{"compound": "Y3Ni2Cu3", "space_group": "P-62m", "method": "r2SCAN", "ΔE_f [eV atom⁻¹]": -0.26}
{"compound": "As2BaGeO8", "space_group": "C2/m, monoclinic", "method": "revTPSS", "remark": "doubtful: it includes the strain energy of another functional's geometry", "ΔE_f [eV atom⁻¹]": -1.72}
{"compound": "O17Ti9", "space_group": "P-1, triclinic", "system": "+2% isotropic strain within the (010) plane", "method": "HISS", "DOS near E_F (about ±0.4 eV) [states/eV per atom]": 0.288}
{"compound": "AgCu4Rh3", "space_group": "P2/m, monoclinic", "method": "PET-OMat-S (machine-learned potential)", "remark": "without LO-TO splitting", "highest Γ-point phonon frequency [cm⁻¹]": 260}
{"compound": "O3W", "space_group": "P4/nmm, tetragonal", "system": "[001]–[100] shear strain: +2.25%", "method": "HSE06", "remark": "doubtful: two programs disagree under PBEsol", "mean nearest-neighbour distance [angstrom]": 1.816, "minimum first-shell distance around W [angstrom]": 1.740, "longest W bond length in the first coordination shell [angstrom]": 2.215}
{"compound": "WC-type TeZr", "system": "uniaxial strain ∥ [11-20]: -2.4%", "method": "PET-OMAD-S (machine-learned potential)", "volume [Å³ per atom]": 23.1, "measured": "unstrained TeZr (P-6m2): volume = 23.68 Å³/atom (diffraction)"}
{"compound": "C4H12I4N2", "space_group": "P-1, triclinic", "system": "under 8 GPa pressure", "method": "HSE06", "remark": "doubtful: the cell isn't fully relaxed", "calculated VBM–CBM gap [eV]": 2.34}
{"compound": "Cu2CdGeS4", "space_group": "Pmn21", "system": "at 12 GPa", "method": "r2SCAN", "strong-absorption onset (α = 10 μm⁻¹) [eV]": 2.661, "optical reflectivity at a wavelength of 589 nm [%]": 26.09, "real part of the complex refractive index at 589 nm": 3.079, "589 nm extinction coefficient": 0.160, "real part of the complex refractive index at 193 nm": 2.521, "193 nm extinction coefficient": 1.657}
{"compound": "ordered VS0.5Se1.5", "space_group": "Pmm2, orthorhombic", "method": "vdW-DF-C09", "remark": "doubtful: it includes the strain energy of another functional's geometry", "ΔE_f [eV atom⁻¹]": -0.84}
{"compound": "Mo2Nb3Ru2", "space_group": "R-3m, rhombohedral", "method": "r2SCAN", "DOS near E_F (about ±0.2 eV) [states/eV per atom]": 0.866}
{"compound": "CdHg2MgSe4", "space_group": "R3m, rhombohedral", "method": "r2SCAN", "Voigt–Reuss–Hill shear modulus [GPa]": 14.98, "isotropic Young's modulus in the Voigt–Reuss–Hill (VRH) scheme [GPa]": 40.90, "elastic modulus C11 [GPa]": 75.95, "elastic modulus C12 [GPa]": 40.62, "elastic modulus C13 [GPa]": 35.29}
{"compound": "ZrTi5C4", "space_group": "P3m1", "method": "GFN1-xTB (tight binding)", "remark": "without LO-TO splitting", "highest Γ-point phonon frequency [cm⁻¹]": 587}
{"compound": "GeK2Se4Zn", "space_group": "P4/nbm, tetragonal", "method": "r2SCAN", "average electron effective mass [m₀]": 0.55}
{"compound": "ordered Si0.5Sn0.5", "space_group": "P6_3mc, hexagonal", "method": "HSE06", "elastic modulus C33 [GPa]": 139.0, "elastic modulus C44 [GPa]": 37.23, "Poisson's ratio from the Hill-averaged bulk and shear moduli": 0.229, "empirically estimated Vickers hardness [GPa]": 6.498, "aggregate compressional wave velocity V_P [km s⁻¹]": 5.214, "v_t (polycrystal) [km s⁻¹]": 3.093}
{"compound": "Hf3S5Se5Ti2", "space_group": "Cm, monoclinic", "system": "-3% isotropic strain within the (010) plane", "method": "r2SCAN+D3(BJ)", "volume [Å³ per atom]": 21.6}
{"compound": "Sr3GeO", "space_group": "Pnma", "system": "+2.4% uniaxial strain along [010]", "method": "PBEsol", "elastic strain energy [meV/atom]": 3.616, "axial stress under uniaxial loading (tensile positive) [GPa]": 1.889}
{"compound": "Al2Ir3Ta", "space_group": "P4/mmm, tetragonal", "system": "under 5 GPa pressure", "method": "HSE12s+SOC", "DOS near E_F (about ±0.2 eV) [states/eV per atom]": 0.232}
{"compound": "Ca2GeSe4", "space_group": "P2_1/m, monoclinic", "method": "HSE06", "calculated direct band gap [eV]": 2.147}
{"compound": "Cu3SbSe4", "space_group": "Pc, monoclinic", "method": "PET-OMat-S (machine-learned potential)", "highest phonon frequency at q = 0 for the cell used in the calculation [cm⁻¹]": 213.9, "total energy with respect to the I-42m-ordered phase [meV/atom]": 51.62}
{"compound": "AlH5K2", "space_group": "P4/mmm, tetragonal", "method": "vdW-DF-cx", "Debye temperature Θ_D from the average sound velocity [K]": 437.0}
{"compound": "Hg3Pb4S3Se4", "space_group": "R3m, rhombohedral", "method": "HSE06", "calculated VBM–CBM gap [eV]": 0.33}
{"compound": "FeO3Ti", "space_group": "Pnma, orthorhombic", "system": "fixed CdTiO3 cell", "method": "PBEsol+DMFT", "long-time d-shell moment in the paramagnet (maximum over sites) [Bohr magnetons]": 3.874, "maximum short-time (τ = 0) d-shell moment [Bohr magnetons]": 3.892}
{"compound": "AlB2-type B2Cr", "method": "vdW-DF-cx", "net spin moment [μB per atom]": 0.22}
{"compound": "Sc3CrN4", "space_group": "P2/c", "method": "r2SCAN", "remark": "not the ground state", "crystallographic density D_x [g/cm^3]": 4.674, "mean nearest-neighbour distance [angstrom]": 2.178, "a-axis length [angstrom]": 5.393, "cell length b [angstrom]": 6.253, "lattice parameter c [angstrom]": 5.427, "angle between the a and c axes of the conventional cell [°]": 109.5}